r²SCAN run on LaFe3CoSb12 in R-3 finished: magnetic moment per atom = 0.00 μ_B/atom
r²SCAN run on BaK₄Rb in P3̄m1, no. 164 finished: root mean square Fermi velocity = 6.04 10⁵ m/s, plasma frequency for light polarized along a = 3.49 eV, plasma frequency along the b axis = 3.49 eV, plasma frequency for light polarized along c = 1.17 eV
r²SCAN run on Sn₄Ca in Cmcm, no. 63 finished: magnetic moment per atom = 0.00 μ_B/atom
r²SCAN run on Fe₃CrSi₄ in R3, no. 146 finished: enthalpy of formation = -0.24 eV atom⁻¹
Boltzmann equation in r2SCAN+rVV10 run on CdGa4Sb4Se in R3m finished: r2SCAN BTE coherent share of κ_lat at room temperature = 0.80 %, max-to-min anisotropy ratio of the phonon thermal conductivity at room temperature from r²SCAN BTE calculations = 1.71, lattice contribution to the thermal conductivity along the least conducting axis at room temperature, calculated by solving the BTE with the r²SCAN functional = 7.54 W/m·K, r2SCAN BTE mode-averaged phonon linewidth normalized by frequency at room temperature = 0.90 %, lattice thermal conductivity (κ_xx + κ_yy + κ_zz)/3 at room temperature (r2SCAN, BTE) = 11.10 W/m·K
r²SCAN run on Ga₅Ta₁₀GeC₂ in Pmma, no. 51, (012) slab finished: surface energy σ = 2.46 J m-2
HSE run on Ta₂HfMg₃Nd₂La₂Ba₂O₁₈ in P3̄, no. 147 (remark: 4f levels left out) finished: calculated bandgap energy = 5.69 eV
r²SCAN run on TiNbVB6 in P-6m2 finished: theoretical density = 5.53 g cm⁻³, decomposition energy ΔE_d (compound minus competing phases) = 21 meV/atom, energy of cohesion = 6.75 eV atom⁻¹, D(E_F) = 0.35 per eV per atom
DD-RSH-CAM run on SiC in Pbca finished: calculated bandgap energy = 3.63 eV; vs experimental value: SiC (4H polytype, P63mc): band gap 3.26 eV
r²SCAN run on Be₂Ni₂P in P3̄m1, no. 164, (011̄1) slab, no spin finished: surface energy σ = 0.96 J m-2
r2SCAN+rVV10 run on YCu in Pm-3m finished: width of the photon-energy interval showing hyperbolic behaviour = 0.00 eV, C* = 8, CIELAB L* = 68, red–green coordinate a* = 6, b* = 5, minimum plasma frequency over polarization directions = 5.40 eV
harmonic phonons (r2SCAN+U+rVV10, with PBEsol+U's Born charges) run on KCoO2 in I-42d finished: softest zone-centre optic mode frequency (r²SCAN+U, negative when imaginary) = 116 cm⁻¹, max. phonon frequency at q = 0 (r2SCAN+U, without NAC) = 717 cm⁻¹, lowest phonon frequency at cell-doubling wave vectors (r2SCAN+U, negative if imaginary) = 20 cm⁻¹, r2SCAN+U most negative phonon frequency (0 if no imaginary modes) = 0 cm⁻¹, maximum phonon frequency (r2SCAN+U) = 729 cm⁻¹, average vibrational frequency from r2SCAN with a Hubbard U correction = 282 cm⁻¹